HSEsol gives ε-iron monosilicide (P213, #198) an E_onset (α = 10 μm⁻¹) of 1.473 eV, a spectral reflectance at 589 nm of 46.30 %, a real refractive index (589 nm) of 4.876, an absorption index k at 589 nm of 1.341, a real refractive index (193 nm) of 3.132 and an absorption index k at 193 nm of 1.991.
DFT-r2SCAN predicts that SnIn2FeO6 (R3, #146) (remark: doubtful: the run may have ended in a false, metastable or unconverged electronic or spin state) has an avg. NN distance at the Fe site (6 neighbors) of 2.146 angstrom.
M06-SX predicts that Hf3PtSe8 (P1) (-1% biaxial strain in the (001) plane) has a calculated E_g of 1.25 eV.
DFT-PBEsol gives Ti2Co (I4/mmm) (+1.2% uniaxial strain along [110]) an average volume per atom of 13.8 Å3/atom. When unstrained Ti2Co (Fd-3m) is measured, the volume is 12.70 Å³/atom (diffraction).
DFT-PBEsol predicts that CsAsCl6 (F-43m, #216) has a Voigt-Reuss-Hill Poisson ratio ν_VRH of 0.331, a v_L (polycrystal) of 1.759 km s⁻¹, a polycrystalline transverse sound velocity of 0.884 km s⁻¹ and an elastic-constant Debye temperature T_D of 91.71 K.
DFT-PBEsol predicts that NiPt2Ti3Si3 (P3m1, #156) (+1% uniaxial strain along [11-20]) (remark: doubtful) has an electron band mass of 1.93 m_0.
DFT-PBEsol gives Fe9Ge (C2/m, #12) (remark: doubtful) a density of electronic states g(E) within roughly 0.2 eV on either side of the Fermi level of 0.818 states/eV per atom.
DFT (LDA) predicts that Hf2SnBa3O9 (P4/mmm, #123) (at 1.5 GPa) has an electron band mass of 0.43 m_0.
r2SCAN+D3(BJ) gives HfPt2SSe5 (Cm) an E_form of -0.82 eV per atom.
DFT-r2SCAN predicts that FeLuGe2 (Cmcm, #63) has an average volume per atom of 17.2 Å3/atom.
OFR2 predicts that Au2CaSrSi2 (P-3m1, #164) has a density of electronic states g(E) within roughly 0.2 eV on either side of the Fermi level of 0.659 states/eV per atom.
DFT-r2SCAN gives BiVO3 (Pm-3m, #221) (remark: not the ground state) a calculated E_g of 0.00 eV.